DFT results

Crystal; Symmetry; Case; experimental value; Method; Result
cubic perovskite barium titanate; -; +4.5% uniaxial strain along [001]; unstrained BaTiO3 (Pm-3m): volume 12.86 Å³/atom (diffraction); PBE+U; cell volume per atom 13 Å³/atom
Li₂Fe₃TeO₈; P6₃mc; +4.5% biaxial strain in the (0001) plane, other dimensions held; -; DFT (PBE); calculated band-gap energy 0.0 eV
germanium selenide (GeSe); F4̄3m; -; -; rev-vdW-DF2; "mean density of states in a window of roughly ±0.2 eV centred on E_F 0.200 states/eV per atom; average Fermi velocity 3.634 10⁵ m/s; total energy with respect to the NaCl-type structure 301.6 meV per atom"
Ga₂TeS; P6̄m2; -1.5% biaxial strain in the (0001) plane; -; PBE+D3(BJ); "lattice parameter a 3.792 angstrom; cell length c 16.14 angstrom; theoretical density 4.944 g/cm3; mean nearest-neighbour distance 2.459 angstrom; shortest S nearest-neighbour distance 2.403 angstrom; largest S–ligand distance in the first coordination shell 2.403 angstrom"